First-principles data

Calculations on cubic MgYPt2 in Fm-3m with r2SCAN yield a density of states within about 0.2 eV of the Fermi level of 0.459 states/eV per atom, a mean Fermi velocity of 8.004 10⁵ m/s, a Drude plasma energy (mean over directions) of 7.034 eV and a resistivity times mean free path, ρλ (mean over directions) of 8.933 10⁻¹⁶ Ω m². With rVV10, we obtain for orthorhombic Ca2ScSe3 in Immm a density of states within about 0.2 eV of the Fermi level of 0.442 states/eV per atom. Calculations on cubic SrAu4Sb in F-43m with optB88-vdW yield a density of states within about 0.2 eV of the Fermi level of 0.369 states/eV per atom. With LDA, we obtain for cubic MgAuIn in F-43m a density of states within about 0.2 eV of the Fermi level of 0.380 states/eV per atom, a mean Fermi velocity of 10.95 10⁵ m/s, a shear modulus (Hill average) of 23.10 GPa, a Young's modulus (Hill average) of 63.25 GPa, an elastic constant C11 of 109.2 GPa and an elastic constant C12 of 66.05 GPa. With AM05, we obtain for orthorhombic TaSi in Immm a density of states within about 0.2 eV of the Fermi level of 0.220 states/eV per atom and a mean Fermi velocity of 3.600 10⁵ m/s. Calculations on cubic VPt3 in Pm-3m (+1% uniaxial strain along [111]) with r²SCAN+SOC yield a density of states within about 0.2 eV of the Fermi level of 0.935 states/eV per atom, a largest spin moment on one atom of 1.682 μB and a largest orbital moment on one atom, in size of 0.047 μB. In experiments on unstrained VPt3 (phase not stated), the ordered moment is 1 μB (for V, 1.7 K, atomically ordered). Calculations on L12-ordered Pt3Ni with r²SCAN+SOC (remark: doubtful) yield a density of states within about 0.2 eV of the Fermi level of 1.335 states/eV per atom. Calculations on orthorhombic Sr2PdGe in Amm2 (on the lattice of Ba2PdGe) with SCAN+rVV10 yield a density of states within about 0.2 eV of the Fermi level of 0.545 states/eV per atom and a mean Fermi velocity of 3.920 10⁵ m/s. With r2SCAN, we obtain for cubic CaAlAg4 in F-43m a density of states within about 0.2 eV of the Fermi level of 0.417 states/eV per atom, a Drude plasma energy (mean over directions) of 5.261 eV and a resistivity times mean free path, ρλ (mean over directions) of 12.62 10⁻¹⁶ Ω m². Calculations on monoclinic CaMn2Bi2 in P21/m with r2SCAN (remark: not the ground state) yield a density of states within about 0.2 eV of the Fermi level of 0.340 states/eV per atom, a spin polarisation near the Fermi level of 45.66 % and a largest spin moment on one atom of 4.341 μB. When CaMn2Bi2 (trigonal CaAl2Si2-type, P-3m1) is measured, the ordered moment is 3.85 μB (for Mn, neutron diffraction). With rev-vdW-DF2, we obtain for rhombohedral BaSrPdZn in R3m a density of states within about 0.2 eV of the Fermi level of 0.734 states/eV per atom. Calculations on hexagonal Hf4InC2As in P-6m2 with PBEsol yield a density of states within about 0.2 eV of the Fermi level of 0.405 states/eV per atom, a shear modulus (Hill average) of 97.49 GPa, a Young's modulus (Hill average) of 241.3 GPa, an elastic constant C11 of 273.4 GPa, an elastic constant C12 of 83.87 GPa and an elastic constant C13 of 98.22 GPa.